Band gap: theory against experiment

### K2PdC2 (P-3m1)
| source | value | notes |
|---|---|---|
| lab | 2.55 eV | optical gap, at the absorption edge's inflection point, at an unstated temperature, by diffuse reflectance, on a powder |
| r2SCAN | 1.58 eV | calculated |
| PBE | 1.40 eV | calculated |
| LDA | 1.37 eV | calculated |
| GW (G₀W₀@LDA) | 1.97 eV | calculated |
| revPBE | 1.44 eV | calculated |
| GW (G₀W₀@PBE) | 2.02 eV | calculated |
| HSE06 | 2.27 eV | calculated |
| GW (G₀W₀@HSE06) | 2.69 eV | calculated |

### CsGaS3 (P21/c)
| source | value | notes |
|---|---|---|
| lab | 2.78 eV | optical gap, at an unstated temperature, by diffuse reflectance spectroscopy, on a powder |
| G₀W₀@r²SCAN | 4.62 eV | calculated |
| DD-r²SCANH with spin-orbit coupling | 4.73 eV | calculated |
| r²SCAN+rVV10 | 2.85 eV | calculated |
| r2SCAN | 2.88 eV | calculated |
| HSE06 | 3.66 eV | calculated |

### A15 Mo3Ga (Pm-3n)
| source | value | notes |
|---|---|---|
| lab | 0 eV | a metal, no gap |
| LDA | 0.00 eV | calculated |
| PBEsol | 0.00 eV | calculated |
| r2SCAN | 0.00 eV | calculated |
| PBE | 0.00 eV | calculated |
| vdW-DF2 | 0.00 eV | calculated |
| HSEsol | 0.00 eV | calculated |
| OFR2 | 0.00 eV | calculated |
| HSE06 | 0.00 eV | calculated |

### InO(OH) (Pmn21)
| source | value | notes |
|---|---|---|
| lab | 3.7 eV | optical gap, at an unstated temperature, by diffuse reflectance, on a powder |
| GW (G₀W₀@PBEsol) | 3.39 eV | calculated |
| LDA | 1.90 eV | calculated |
| GW (G₀W₀@PBE) | 3.02 eV | calculated |
| PBE | 1.75 eV | calculated |
| r2SCAN | 2.55 eV | calculated |
| PBEsol+D3(BJ) | 1.98 eV | calculated |
| GW (G₀W₀@r²SCAN) | 4.03 eV | calculated |
| HSE06 | 3.54 eV | calculated |

### hexagonal BaAl2O4 (P63)
| source | value | notes |
|---|---|---|
| lab | 6.5 eV | optical gap, roughly, at 10 K, by ultraviolet excitation spectroscopy, on a powder |
| r2SCAN | 4.76 eV | calculated |
| HSE06 | 5.80 eV | calculated |
| r²SCAN+rVV10 | 4.68 eV | calculated |
| r²SCANh | 5.60 eV | calculated |
| TASK | 6.73 eV | calculated |

### chalcopyrite AgGaSe2
| source | value | notes |
|---|---|---|
| lab | 1.83 eV | - |
| lab | 1.8 eV | - |
| GW (G₀W₀@HSE06) | 1.69 eV | calculated |
| PBE0 | 2.01 eV | calculated |
| PBE | 0.21 eV | calculated |
| GW (G₀W₀@PBEsol) | 0.98 eV | calculated |
| HLE17, on the r²SCAN structure | 1.10 eV | calculated |
| TPSS | 0.52 eV | calculated |
| LDA | 0.16 eV | calculated |
| mBJ | 1.38 eV | calculated |

### W (Pm-3n)
| source | value | notes |
|---|---|---|
| lab | 0 eV | β, a metal, no gap |
| PBEsol+SOC | 0.00 eV | calculated |
| LDA | 0.00 eV | calculated |
| PBE | 0.00 eV | calculated |
| r²SCAN+SOC | 0.00 eV | calculated |
| PBEsol | 0.00 eV | calculated |
| SG4 | 0.00 eV | calculated |
| vdW-DF-cx | 0.00 eV | calculated |
| optB88-vdW | 0.00 eV | calculated |

### MoNi4 (I4/m)
| source | value | notes |
|---|---|---|
| lab | 0 eV | metallic, no gap |
| rMS-RPBEl | 0.00 eV | calculated |
| HSE06 | 0.00 eV | calculated |
| PBE | 0.00 eV | calculated |
| PBEsol | 0.00 eV | calculated |
| TM | 0.00 eV | calculated |
| LDA | 0.00 eV | calculated |
| BEEF-vdW | 0.00 eV | calculated |
| r2SCAN | 0.00 eV | calculated |

### matlockite PbFCl
| source | value | notes |
|---|---|---|
| lab | 5.2 eV | single crystal, reflection spectroscopy |
| lab | 4.59 eV | optical gap, single crystal, transmission edge |
| HSE06@PBE | 4.35 eV | calculated |
| LDA | 3.20 eV | calculated |
| GW (G₀W₀@PBE) | 5.13 eV | calculated |
| PBEsol | 3.23 eV | calculated |
| MS2 | 3.50 eV | calculated |
| PBE | 3.40 eV | calculated |
| LAK | 4.14 eV | calculated |
| revPBE+D3(BJ) | 3.61 eV | calculated |

### ZrSnSe3 (Pnma)
| source | value | notes |
|---|---|---|
| lab | 1.0 eV | orthorhombic needle-like phase, single crystal, 300 K, spectroscopic ellipsometry |
| lab | 1.07 eV | orthorhombic needle-like phase, powder, diffuse reflectance |
| r²SCAN+rVV10 | 0.88 eV | calculated |
| r2SCAN | 0.97 eV | calculated |
| HSE06+D3 | 0.97 eV | calculated |
| HSE06 | 1.19 eV | calculated |
| G0W0 with spin-orbit coupling | 1.56 eV | calculated |

### ilmenite AgSbO3 (R-3)
| source | value | notes |
|---|---|---|
| lab | 2.5 eV | ilmenite, ceramic, 300 K, spectroscopic ellipsometry |
| an optimally tuned hybrid with spin-orbit coupling | 3.34 eV | calculated |
| mBJ | 1.20 eV | calculated |
| r2SCAN | 0.67 eV | calculated |
| WC | 0.00 eV | calculated |
| PBEsol | 0.00 eV | calculated |
| HSE06 | 1.80 eV | calculated |
| LAK | 0.65 eV | calculated |
| PBE | 0.19 eV | calculated |

### AgMnO2 (C2/m)
| source | value | notes |
|---|---|---|
| lab | 1.43 eV | powder, indirect optical transition |
| PBE | 0.55 eV | calculated |
| r²SCAN+U | 1.14 eV | calculated |
| HSE06 | 2.40 eV | calculated |
| r²SCAN+U+rVV10 | 1.09 eV | calculated |
| r2SCAN | 0.88 eV | calculated |

### BeGeN2 (Pmc21)
| source | value | notes |
|---|---|---|
| lab | 4.9 eV | powder, diffuse reflectance |
| DD-RSH-CAM with spin-orbit coupling | 5.47 eV | calculated |
| TASK | 4.47 eV | calculated |
| r²SCAN+rVV10 | 3.91 eV | calculated |
| r2SCAN | 3.91 eV | calculated |
| HSE06 | 4.86 eV | calculated |
| an optimally tuned hybrid with spin-orbit coupling | 5.40 eV | calculated |
| evGW0 | 5.51 eV | calculated |
| HSEsol | 4.95 eV | calculated |

### K7TaAs4 (Pmn21)
| source | value | notes |
|---|---|---|
| lab | 1.8 eV | - |
| HSEsol | 1.79 eV | calculated |
| HSE06 | 1.88 eV | calculated |
| r2SCAN | 1.59 eV | calculated |
| r²SCAN+rVV10 | 1.63 eV | calculated |

### bixbyite In2O3 (Ia-3)
| source | value | notes |
|---|---|---|
| lab | 3.7 eV | optical gap |
| lab | 2.8 eV | indirect |
| lab | 2.7 eV | - |
| mBJ | 3.06 eV | calculated |
| GW (G₀W₀@r²SCAN) | 2.85 eV | calculated |
| GW (G₀W₀@HSE06) | 3.34 eV | calculated |
| r2SCAN | 1.65 eV | calculated |
| PBE0 | 3.33 eV | calculated |
| HSE06 | 2.61 eV | calculated |
| PBEsol | 1.01 eV | calculated |
| LDA | 0.96 eV | calculated |

### monoclinic ZrO2
| source | value | notes |
|---|---|---|
| lab | 5.5 eV | - |
| lab | 5.83 eV | monoclinic, direct |
| lab | 5.3 eV | - |
| r2SCAN | 4.15 eV | calculated |
| GW (G₀W₀@PBEsol) | 5.20 eV | calculated |
| GW (G₀W₀@HSE06) | 5.65 eV | calculated |
| PBE | 3.65 eV | calculated |
| PBEsol | 3.57 eV | calculated |
| LDA | 3.53 eV | calculated |
| mBJ | 4.62 eV | calculated |
| GW (G₀W₀@PBE) | 5.11 eV | calculated |